Simulation summary

rhombohedral InAl₆P₄As₃ in R3m, no. 160 / r2SCAN / a: 3.975 Å / c: 68.24 Å
SrCo₂Ga₂, thin film exposing the (100) face, ~10 Å thick / PBEsol / a: 4.164 Å / unit-cell parameter b: 9.723 Å / average distance from each atom to its closest neighbor: 2.448 Å / thickness between the outermost atoms: 9.189 Å
monoclinic Ge₂Si₁₃C in Cm, no. 8, substitutional P impurity at the Si site (PSi) (site 13 of 13), site fraction 1/39 / r2SCAN / a: 16.35 Å / unit-cell parameter b: 3.790 Å / c: 12.49 Å / ⟨d⟩ from the doped site to its 4 NNs: 2.376 Å / atomic volume change ΔΩ/Ω_0: -0.366 %
tetragonal VNi₂Zn in P4/mmm, no. 123 / r2SCAN / a: 2.567 Å / c: 7.030 Å
orthorhombic Sr₅Tl₃ in Fmmm, no. 69 / r2SCAN / a: 12.47 Å / unit-cell parameter b: 12.48 Å / c: 16.17 Å
tetragonal ZrCo₂BSi in I4mm, no. 107 / r2SCAN / a: 3.604 Å / c: 9.007 Å
rhombohedral BaNiCu₂ in R3̄m, no. 166, substitutional Zn impurity at the Cu site (ZnCu), site fraction 1/16 / r2SCAN / a: 4.183 Å / c: 16.39 Å / ⟨d⟩ from the doped site to its 6 NNs: 2.479 Å / atomic volume change ΔΩ/Ω_0: 0.605 %
orthorhombic LaZn₂GaGe in Cmme, no. 67, substitutional Ni impurity at the Ge site (NiGe), site fraction 1/6 / r2SCAN / a: 6.028 Å / unit-cell parameter b: 6.038 Å / c: 10.62 Å / ⟨d⟩ from the doped site to its 5 NNs: 2.402 Å / atomic volume change ΔΩ/Ω_0: -0.818 %
orthorhombic Pb₃Ti₂SnO₉ in Pmm2, no. 25, substitutional S impurity at the O site (SO) (site 6 of 6), site fraction 1/18 / r2SCAN / a: 3.899 Å / unit-cell parameter b: 11.62 Å / c: 4.750 Å / ⟨d⟩ from the doped site to its 2 NNs: 2.632 Å / atomic volume change ΔΩ/Ω_0: 9.387 %
tetragonal ThCuPO in P4/nmm, no. 129 / r2SCAN / a: 3.893 Å / c: 8.303 Å / D_calc: 9.042 g/cc / average distance from each atom to its closest neighbor: 2.391 Å / minimum atomic pair distance r_min: 2.388 Å; vs experimental value: a = 3.894 Å
rhombohedral Ca₄Zr₃TaN₈ in R3̄m, no. 166, substitutional W impurity at the Zr site (WZr), site fraction 1/6 / r2SCAN / a: 6.492 Å / c: 16.67 Å / ⟨d⟩ from the doped site to its 6 NNs: 2.183 Å / atomic volume change ΔΩ/Ω_0: -1.796 %
monoclinic Na₂MnGeO₄ in Pc, no. 7, substitutional Cu impurity at the Mn site (CuMn), site fraction 1/4 / r2SCAN / a: 5.323 Å / unit-cell parameter b: 5.641 Å / c: 8.975 Å / ⟨d⟩ from the doped site to its 4 NNs: 1.969 Å / atomic volume change ΔΩ/Ω_0: -1.536 %
orthorhombic Sc₃In₅ in Cmmm, no. 65 / r2SCAN / a: 8.896 Å / unit-cell parameter b: 8.981 Å / c: 4.509 Å
KRhO2 in R-3m, Co substituting for Rh, 1 in 7 / r2SCAN / a: 3.166 Å / c: 17.16 Å / ⟨d⟩ from the doped site to its 6 NNs: 1.987 Å / atomic volume change ΔΩ/Ω_0: -1.716 %
Cd3SnSe4 in I-42m, Tl substituting for Sn, 1 in 4 / r2SCAN / a: 6.288 Å / c: 12.53 Å / ⟨d⟩ from the doped site to its 4 NNs: 2.877 Å / atomic volume change ΔΩ/Ω_0: -0.242 %
KICl2 in R-3m, Se substituting for I, 1 in 7 / r2SCAN / a: 4.961 Å / c: 23.28 Å / ⟨d⟩ from the doped site to its 2 NNs: 2.420 Å / atomic volume change ΔΩ/Ω_0: -1.113 %
orthorhombic Nb₁₃Pd₃ in Amm2, no. 38, substitutional Hf impurity at the Nb site (HfNb) (site 5 of 7), site fraction 1/26 / r2SCAN / a: 6.628 Å / unit-cell parameter b: 9.260 Å / c: 9.136 Å / ⟨d⟩ from the doped site to its 14 NNs: 3.038 Å / atomic volume change ΔΩ/Ω_0: 0.533 %
orthorhombic AgAlSTe in I2₁2₁2₁, no. 24, substitutional Se impurity at the Te site (SeTe), site fraction 1/8 / r2SCAN / a: 5.873 Å / unit-cell parameter b: 6.241 Å / c: 11.00 Å / ⟨d⟩ from the doped site to its 4 NNs: 2.545 Å / atomic volume change ΔΩ/Ω_0: -1.533 %
monoclinic TaNi₄Ga in C2/m, no. 12 / r2SCAN / a: 4.371 Å / unit-cell parameter b: 7.817 Å / c: 4.371 Å / D_calc: 11.12 g/cc / average distance from each atom to its closest neighbor: 2.538 Å / interaxial angle β in the conventional cell: 103.8 °
tetragonal Ti₃VMn₄ in P4/mmm, no. 123 / r2SCAN / a: 2.928 Å / c: 11.78 Å
monoclinic Si₅C in P2/m, no. 10 / r2SCAN / a: 6.275 Å / unit-cell parameter b: 3.574 Å / c: 8.848 Å
rhombohedral YSc₃In₄N₈ in R3m, no. 160, substitutional O impurity at the N site (ON) (site 2 of 8), doped with 12.5% oxygen / r2SCAN / a: 3.290 Å / c: 64.31 Å / ⟨d⟩ from the doped site to its 6 NNs: 2.400 Å / atomic volume change ΔΩ/Ω_0: 1.298 %
Li₂TeI₆, substitutional Sb impurity at the Te site (SbTe) in a sheet, site fraction 1/7 / PBEsol / a: 7.198 Å / thickness between the outermost atoms: 3.411 Å / ⟨d⟩ from the doped site to its 6 NNs: 2.927 Å / relative change in area per atom: -0.174 %
2H-TaS₂, substitutional Mo impurity at the Ta site (MoTa), site fraction 1/8 / r2SCAN+D3(BJ) / a: 3.307 Å / c: 12.09 Å / ⟨d⟩ from the doped site to its 6 NNs: 2.438 Å / atomic volume change ΔΩ/Ω_0: -0.740 %